{"compound": "HgPb2S2I2", "space_group": "C2/m", "method": "SCAN+rVV10", "mean atomic volume [Å^3/atom]": 32}
{"compound": "C38H22", "space_group": "P21/c", "observed": "volume = 10.64 Å³/atom (173 K, diffraction)", "method": "r²SCAN+D3(BJ)", "mean atomic volume [Å^3/atom]": 10}
{"compound": "KTlCl2 (potassium thallium chloride)", "space_group": "R-3m", "method": "PBEsol", "mean atomic volume [Å^3/atom]": 31}
{"compound": "intermetallic NiPdSn2", "space_group": "P21/m", "method": "HSE06", "mean atomic volume [Å^3/atom]": 18}